Computed values

Calculations on GdIn4Te5 (I4/m) with r²SCAN+rVV10 yield a mean atomic volume of 31.2 Å^3/atom.
With DFT-r2SCAN, we obtain for Sr<sub>2</sub>H<sub>5</sub>N (Imm2) an optical dielectric constant calculated with r2SCAN of 2.61.
Calculations on FeLiH<sub>2</sub> (P4/mmm) with DFT-r2SCAN yield an E<sub>form</sub> of -0.01 eV/atom.
With DFT-PBE, we obtain for ZrTi4C5 (I4/m) a mass density of 5.27 g cm⁻³, an energy above the lowest-energy combination of other phases of 53 meV/atom, a cohesion energy of 7.45 eV/atom and a D(E<sub>F</sub>) of 0.15 per eV per atom.
With a study of an altermagnet's splitting in HSE06 (with r²SCAN+U's k-mesh correction), we obtain for Cr<sub>2</sub>ScK<sub>4</sub>F<sub>12</sub> (Fdd2) (remark: from a coarse k-mesh) a HSE06-calculated average altermagnetic (AM) splitting of opposite-spin bands of 0.092 eV.
Calculations on CoCrBaP<sub>2</sub> (I-4m2) with DFT-r2SCAN yield a mass density of 5.34 g cm⁻³, a cohesion energy of 4.26 eV/atom and a D(E<sub>F</sub>) of 0.402 per eV per atom.
With DFT-r2SCAN, we obtain for MgErF<sub>5</sub> (P2<sub>1</sub>/m) (remark: 4f levels left out) a calculated bandgap energy of 8.07 eV.
Calculations on DyB3O6 (C2/c) with r²SCAN+rVV10 yield an E<sub>form</sub> of -3.03 eV/atom.
Calculations on LiMgN (P4/nmm) with r²SCAN+rVV10 yield a calculated bandgap energy of 2.92 eV. Experiment gives LiMgN (alloy, Fm-3m) a band gap of 3.3 eV.
Calculations on ThCs<sub>2</sub>F<sub>6</sub> (P-3m1) with DFT-HSE06 yield a mean atomic volume of 22.6 Å^3/atom.
With r²SCAN+U, we obtain for VO<sub>2</sub> (vanadium(IV) oxide) (P6<sub>3</sub>/m) an E<sub>form</sub> of -2.41 eV/atom. In experiments on VO2 (P21/c), the formation enthalpy is -2.466 eV/atom (298 K, Kubaschewski thermochemical tables).
With r²SCAN+U, we obtain for NbMnSbO<sub>6</sub> (P312) a mass density of 5.53 g cm⁻³.
Calculations on AgGaCl<sub>4</sub> (silver tetrachlorogallate) (P-42c) with DFT-r2SCAN yield an E<sub>form</sub> of -1.12 eV/atom.
With r²SCAN+U, we obtain for U<sub>3</sub>Al<sub>2</sub>Cs<sub>2</sub>O<sub>13</sub> (R-3m) a mass density of 5.94 g cm⁻³.
Calculations on GdPt2In (P63/mmc) with DFT-r2SCAN yield a G-modulus of 42 GPa and a modulus of elasticity in tension of 113 GPa.
With r²SCAN+rVV10, we obtain for AgNaI<sub>2</sub> (P3m1) a mean atomic volume of 38.3 Å^3/atom.
Calculations on spinel magnesium thioaluminate with HSEsol yield an E<sub>form</sub> of -1.37 eV/atom.
With DFT-HSE06, we obtain for ZrAg<sub>2</sub>Tl<sub>2</sub>Te<sub>4</sub> (C222) a calculated smallest direct gap of 1.83 eV.
Calculations on CsCl-type caesium iodide (Pm-3m) with DFT-HSE06 yield a calculated bandgap energy of 4.79 eV. In the lab, it shows a band gap of 6.37 eV.
With DFT-PBE, we obtain for AlWGe (I4mm) a mass density of 10.24 g cm⁻³, a cohesion energy of 5.22 eV/atom and a D(E<sub>F</sub>) of 0.50 per eV per atom.
With HSEsol, we obtain for AuNaTe<sub>2</sub> (P4/mbm) a calculated smallest direct gap of 1.13 eV, a mass density of 6.68 g cm⁻³ and an energy above the lowest-energy combination of other phases of 43 meV/atom.
Calculations on Au<sub>4</sub>SrBaO<sub>4</sub> (I-4m2) with G₀W₀@r²SCAN (with r²SCAN's spin-orbit coupling added) yield a calculated lowest direct energy gap at the G0W0 level including spin–orbit interaction of 2.19 eV and a calculated direct QP gap minus fundamental QP gap (G_0W_0, SOC included) of 0.00 eV.
Calculations on CuK<sub>3</sub>O<sub>3</sub> (P6<sub>3</sub>/m) with DFT-r2SCAN yield an E<sub>form</sub> of -1.17 eV/atom.
Calculations on Ga<sub>2</sub>Eu<sub>3</sub>P<sub>4</sub> (C2/c) with DFT-r2SCAN yield an E<sub>form</sub> of -1.06 eV/atom.
Calculations on spinel Sc<sub>2</sub>ZnSe<sub>4</sub> with DFT-HSE06 yield a calculated smallest direct gap of 0.99 eV. Experimentally, it has a band gap of 1.35 eV (powder, diffuse reflectance).
Calculations on Na<sub>4</sub>O<sub>3</sub>H<sub>2</sub> (Pbam) with r²SCAN+rVV10 yield a mean atomic volume of 12.2 Å^3/atom.
Calculations on rock salt thorium nitride with DFT-r2SCAN yield a total magnetic moment per atom of 0.00 μB/atom.
Calculations on CdNa<sub>2</sub>Se<sub>2</sub> (C2/m) with DFT-HSE06 yield a calculated smallest direct gap of 2.11 eV and a mass density of 3.94 g cm⁻³.
Calculations on HoPt2Ge2 (I4/mmm) with DFT-PBE yield an E<sub>form</sub> of -0.78 eV/atom.
With r²SCAN+rVV10, we obtain for spinel cobaltosic oxide a total magnetic moment per atom of 0.00 μB/atom.
Calculations on CuPt<sub>2</sub>Mn<sub>3</sub>Sb<sub>3</sub> (Imm2) with DFT-r2SCAN yield a mass density of 9.25 g cm⁻³, an energy above the lowest-energy combination of other phases of -1 meV/atom, a cohesion energy of 4.08 eV/atom and a D(E<sub>F</sub>) of 0.23 per eV per atom.
Calculations on FeCo3H (I4mm) with DFT-r2SCAN yield a mean atomic volume of 9.2 Å^3/atom.